- MoNb4N5 (P-6m2): LDA (VWN) average DOS within approximately ±0.2 eV of the Fermi level 0.235 states/eV per atom
- SrZnGa (Imm2): BLYP average DOS within approximately ±0.2 eV of the Fermi level 0.452 states/eV per atom
- InGa3NAs3 (Pm, No. 6), biaxial ε∥ = +1%, (010) plane: TM average DOS within approximately ±0.2 eV of the Fermi level 0.053 states/eV per atom
- NiCo (Pm-3m, No. 221): r²SCAN+SOC average DOS within approximately ±0.2 eV of the Fermi level 1.112 states/eV per atom, highest spin magnetic moment among all atomic sites 1.989 μB, highest atom-resolved orbital moment mL in absolute value 0.083 μB [experiment: NiCo (alloy, Fm-3m): ordered moment 1.8 μB (for Co, neutron diffuse scattering)]
- Ru5Ni (P-6m2, No. 187): WC average DOS within approximately ±0.2 eV of the Fermi level 0.980 states/eV per atom
- CrMn2Ga (Fm-3m), +2.4% biaxial strain in the (001) plane: DFT-LDA average DOS within approximately ±0.2 eV of the Fermi level 1.063 states/eV per atom, ⟨vF⟩ 2.441 10⁵ m/s, spin polarization ratio near the Fermi energy -40.23 %, highest spin magnetic moment among all atomic sites 3.181 μB
- Sc3AlN (P6_3/mmc, No. 194): r²SCAN+rVV10 average DOS within approximately ±0.2 eV of the Fermi level 0.799 states/eV per atom
- TaVSi2As2 (P4mm): HSE average DOS within approximately ±0.2 eV of the Fermi level 0.182 states/eV per atom, Voigt–Reuss–Hill shear modulus 119.9 GPa, VRH-averaged elastic modulus E 291.7 GPa, C11 325.9 GPa, C12 92.15 GPa, C13 82.61 GPa
- NiCo3Si4 (R3): GGA-PBEsol average DOS within approximately ±0.2 eV of the Fermi level 0.394 states/eV per atom
- Ti2CGe (R3m): DFT-LDA average DOS within approximately ±0.2 eV of the Fermi level 0.468 states/eV per atom, ⟨vF⟩ 4.273 10⁵ m/s
- Au7Ge (Fm-3m, No. 225): PBEsol+SOC average DOS within approximately ±0.2 eV of the Fermi level 0.297 states/eV per atom
- ScPtPdIn (F-43m, No. 216): mBEEF average DOS within approximately ±0.2 eV of the Fermi level 0.440 states/eV per atom, ⟨vF⟩ 7.205 10⁵ m/s
- VTa (P4/nmm, No. 129): r²SCAN average DOS within approximately ±0.2 eV of the Fermi level 1.498 states/eV per atom, ⟨vF⟩ 3.954 10⁵ m/s, polarization-averaged intraband plasma energy 6.986 eV, in-plane Drude plasma frequency 7.237 eV, c-axis unscreened plasma energy 6.455 eV, direction-averaged ρλ 4.658 10⁻¹⁶ Ω m²
- Hf2Si (I4/mcm): SCAN average DOS within approximately ±0.2 eV of the Fermi level 0.378 states/eV per atom
- TiAg (P4/mmm): HSE average DOS within approximately ±0.2 eV of the Fermi level 1.022 states/eV per atom, ⟨vF⟩ 4.583 10⁵ m/s
- LiNi (R-3m, No. 166), constrained to the MgNi lattice: optB86b-vdW (remark: doubtful: the average over energy may be far from the value at the Fermi level itself, and can even change the other way) average DOS within approximately ±0.2 eV of the Fermi level 1.110 states/eV per atom
- Ba4PtPd (C2/m): HSE average DOS within approximately ±0.2 eV of the Fermi level 0.442 states/eV per atom
- Pt3SSe3Te2 (P3m1, No. 156): rev-vdW-DF2 average DOS within approximately ±0.2 eV of the Fermi level 0.296 states/eV per atom, Voigt–Reuss–Hill shear modulus 25.92 GPa, VRH-averaged elastic modulus E 65.41 GPa, C11 150.9 GPa, C12 48.95 GPa, C13 30.51 GPa
- Cu6MgAl (P-6m2, No. 187): DFT-LDA (remark: doubtful) average DOS within approximately ±0.2 eV of the Fermi level 0.334 states/eV per atom
- Mg2Zn3Al (R-3m), -1.6% biaxial strain in the (0001) plane: r²SCAN average DOS within approximately ±0.2 eV of the Fermi level 0.311 states/eV per atom, avg. in-plane stress (+ = tension) -1.721 GPa
- Ta2PtPd (Amm2): r²SCAN average DOS within approximately ±0.2 eV of the Fermi level 0.964 states/eV per atom, ⟨vF⟩ 3.381 10⁵ m/s, polarization-averaged intraband plasma energy 4.706 eV, direction-averaged ρλ 8.889 10⁻¹⁶ Ω m²
- Nb2Mo3 (R-3m, No. 166), at 6 GPa: r²SCAN+D3(BJ) average DOS within approximately ±0.2 eV of the Fermi level 0.534 states/eV per atom
- PdAgC2 (P6_3/mmc, No. 194): r²SCAN+rVV10 average DOS within approximately ±0.2 eV of the Fermi level 0.460 states/eV per atom
- Ca2Mg3Ag (R-3m): GGA-PBEsol (remark: doubtful) average DOS within approximately ±0.2 eV of the Fermi level 0.678 states/eV per atom
- SrAuSn (P6_3/mmc, No. 194), constrained to the BaAuSn lattice: DFT-LDA average DOS within approximately ±0.2 eV of the Fermi level 0.846 states/eV per atom
- MgIr2Sn2 (P-3m1, No. 164), biaxial ε∥ = -0.75%, (11-20) plane: r²SCAN+rVV10 average DOS within approximately ±0.2 eV of the Fermi level 0.378 states/eV per atom
- TiNiAs (P6_3/mmc, No. 194): AM05 average DOS within approximately ±0.2 eV of the Fermi level 0.817 states/eV per atom
- Ca2La4CoNi3 (Cm, No. 8), (001) biaxial strain, ε∥ = +2%, ε⊥ = 0: r²SCAN+SOC average DOS within approximately ±0.2 eV of the Fermi level 0.851 states/eV per atom, E(ε) − E(0) 6.551 meV/atom, avg. in-plane stress (+ = tension) 1.886 GPa
- NiRhAl2 (P3m1, No. 156), constrained to the NiCuAl2 lattice: HSE average DOS within approximately ±0.2 eV of the Fermi level 0.419 states/eV per atom, ⟨vF⟩ 5.465 10⁵ m/s
- Ta3Co2Cu (P-3m1): PBEsol+SOC average DOS within approximately ±0.2 eV of the Fermi level 0.808 states/eV per atom
- GeSi6C (R3m), at 15 GPa: r²SCAN average DOS within approximately ±0.2 eV of the Fermi level 0.050 states/eV per atom
- AlB2-type HfB2, under uniaxial strain of +1.5% in the [11-20] direction: r²SCAN average DOS within approximately ±0.2 eV of the Fermi level 0.092 states/eV per atom, E(ε) − E(0) 3.987 meV/atom, σ (uniaxial, tension positive) 8.465 GPa